{"compound": "R-phase BiFeO3", "system": "Ga incorporated on the Fe sublattice, 1 in 8", "method": "RS-DDH", "theoretical largest energy gap near the Fermi level [eV]": 2.627, "theoretical E_LUMO − E_HOMO [eV]": 2.627, "total spin moment ms of the cell [Bohr magnetons]": 5, "maximum site-projected spin moment [Bohr magnetons]": 3.972}
{"compound": "LiTlSe2", "space_group": "I-42d, No. 122", "system": "(110) surface, 4.2 Å film", "method": "HSE06", "theoretical band-gap energy [eV]": 2.34}
{"compound": "Ag2CoAlS4", "space_group": "C2, No. 5", "method": "r²SCAN", "a [Å]": 7.989, "lattice parameter b [Å]": 10.35, "unit cell dimension c [Å]": 5.647, "ρ [g/cm3]": 4.322, "⟨dNN⟩ [Å]": 2.315, "average bond length from Co to its 4 closest atoms [Å]": 2.243}
{"compound": "IrNiSe4", "space_group": "C2/m, No. 12", "system": "2D form, 3 layers", "method": "rVV10", "N(E) within ~0.2 eV of EF [states/eV per atom]": 0.616}
{"compound": "MnPd5As", "space_group": "P4/mmm, No. 123", "method": "r²SCAN", "a [Å]": 3.961, "unit cell dimension c [Å]": 6.946}
{"compound": "Nb5Ge3", "space_group": "P63/mcm, No. 193", "system": "neutral Ge self-interstitial, 32-atom cell, Ge-rich", "method": "AM05", "remark": "doubtful: it includes the strain energy of another functional's geometry", "E_f [eV]": -1.24}
{"compound": "RbCl2", "space_group": "I4/mmm, No. 139", "system": "neutral interstitial Ar atom, 30-atom cell", "method": "HSE06", "theoretical largest energy gap near the Fermi level [eV]": 3.558, "theoretical E_LUMO − E_HOMO [eV]": 3.558}
{"compound": "Mg2YNi", "space_group": "Cmcm", "system": "(001) surface, 12.3 Å film", "method": "r²SCAN", "N(E) within ~0.2 eV of EF [states/eV per atom]": 0.521}
{"compound": "WCrB", "space_group": "Immm", "system": "(100) surface, 4.6 Å film", "method": "r²SCAN", "theoretical band-gap energy [eV]": 0.00}
{"compound": "CdZn2Se3", "space_group": "I-4m2, No. 119", "system": "Ag incorporated on the Cd sublattice, 1 in 5", "method": "LDA", "remark": "doubtful", "total spin moment ms of the cell [Bohr magnetons]": 0.490, "maximum site-projected spin moment [Bohr magnetons]": 0.060}
{"compound": "BeP2", "space_group": "C2/c, No. 15", "system": "Sc incorporated on the Be sublattice (site 2 of 2), 1 in 8", "method": "PBEsol", "remark": "doubtful", "energy of substitution [eV]": 0.86}
{"compound": "AgSn2Sb", "space_group": "R-3m, No. 166", "method": "SCAN+rVV10", "theoretical band-gap energy [eV]": 0.00}
{"compound": "NiPtS2", "space_group": "I4122, No. 98", "method": "RPA@r2SCAN", "heat of formation [eV/atom]": -0.46}
{"compound": "Si15C", "space_group": "Cmm2, No. 35", "system": "neutral C self-interstitial, 32-atom cell, Si-rich", "method": "SevenNet-l3i5 (machine-learned potential)", "E_f [eV]": 0.36}
{"compound": "wolframite-type MgWO4", "system": "As incorporated on the W sublattice, 1 in 8", "method": "r2SCAN+D3(BJ)-ATM", "theoretical largest energy gap near the Fermi level [eV]": 2.967, "theoretical E_LUMO − E_HOMO [eV]": 0.432, "measured": "undoped MgWO4 (wolframite, monoclinic, P2/c): band gap 4.06 eV"}
{"compound": "Ca3NiIn3Ge2", "space_group": "P-62m", "system": "(10-10) surface, 18.9 Å film", "method": "PET-OMat-S (machine-learned potential)", "surface formation energy [J m-2]": 0.78}
{"compound": "Ta9Ni2S6", "space_group": "P-62m, No. 189", "system": "Se incorporated on the S sublattice (4-fold site), 5.56% Se", "method": "PBEsol", "N(E) within ~0.4 eV of EF [states/eV per atom]": 0.459}
{"compound": "V2CrS6", "space_group": "P-1, No. 2", "system": "In incorporated on the Cr sublattice, 1 in 4", "method": "PET-OMat-S (machine-learned potential)", "remark": "doubtful: it includes the strain energy of another functional's geometry", "energy of substitution [eV]": 1.94}
{"compound": "A15 Ta3Au", "space_group": "Pm-3n, No. 223", "system": "Fe incorporated on the Au sublattice, 1 in 8", "method": "BEEF-vdW", "N(E) within ~0.4 eV of EF [states/eV per atom]": 1.073}
{"compound": "Pb2FeTaO6", "space_group": "I4/m, No. 87", "method": "HSE06", "remark": "not the ground state", "heat of formation [eV/atom]": -1.89}
{"compound": "ZnO", "space_group": "R3m", "system": "(11-20) surface, 9.7 Å film", "method": "HSE06", "⟨dNN⟩ [Å]": 1.926, "slab thickness d between the centres of the outermost atoms [Å]": 8.101, "minimum interatomic distance [Å]": 1.854}
{"compound": "Cs2SeCl6", "space_group": "Fm-3m, No. 225", "system": "(110) surface, 14.5 Å film", "method": "optB88-vdW", "remark": "doubtful: it includes the strain energy of another functional's geometry", "surface formation energy [J m-2]": 0.26}
{"compound": "L21 NdCu2In", "system": "(110) surface, 4.7 Å film", "method": "PBEsol", "surface formation energy [J m-2]": 1.02}
{"compound": "orthorhombic CuGeO3", "method": "ωB97X", "remark": "not the ground state", "theoretical largest energy gap near the Fermi level [eV]": 8.402, "theoretical E_LUMO − E_HOMO [eV]": 8.402, "maximum site-projected spin moment [Bohr magnetons]": 0.757, "measured": "optical gap 3.5 eV (roughly, at an unstated temperature, from the absorption edge)"}
{"compound": "Y3C2", "space_group": "P-3m1, No. 164", "system": "(11-20) surface, 7.2 Å film", "method": "SG4", "remark": "doubtful: it includes the strain energy of another functional's geometry", "surface formation energy [J m-2]": 1.48}
{"compound": "HfTaSe2Te2", "space_group": "P-1", "method": "vdW-DF-cx", "N(E) within ~0.4 eV of EF [states/eV per atom]": 0.480}
{"compound": "Ir2NiCu2Al3", "space_group": "Cmm2, No. 35", "system": "Pd incorporated on the Ni sublattice, 1 in 4", "method": "r2SCAN+rVV10", "N(E) within ~0.4 eV of EF [states/eV per atom]": 0.450}
{"compound": "Heusler FeCo2Ge", "system": "Pd incorporated on the Co sublattice, 1 in 16", "method": "r²SCAN", "spin polarization near the Fermi level [%]": -29.23, "total spin moment ms of the cell [Bohr magnetons]": 48.8, "maximum site-projected spin moment [Bohr magnetons]": 3.193}
{"compound": "Al6AsN5", "space_group": "P31m, No. 157", "method": "PBEsol", "relative permittivity εr (electronic contribution, averaged over directions)": 5.885, "threshold energy for strong absorption (10 per micrometer) [eV]": 3.799, "reflectance (589 nm) [%]": 20.44, "real refractive index (589 nm)": 2.650, "k at 589 nm": 0.000, "real refractive index (193 nm)": 2.780}
{"compound": "LiBC", "space_group": "P63/mmc, No. 194", "system": "(11-20) surface, 8.2 Å film", "method": "vdW-DF-cx", "valence band maximum below the vacuum level [eV]": 4.62}
{"compound": "Ti2PtNiAl2", "space_group": "P-6m2, No. 187", "system": "(11-20) surface, 8.7 Å film", "method": "MACE-MPA-0 (machine-learned potential)", "surface formation energy [J m-2]": 1.83}
{"compound": "Ta4Nb2C3", "space_group": "P31m", "system": "neutral Nb vacancy, 27-atom cell, from the pure elements", "method": "PBEsol", "E_f [eV]": 5.17}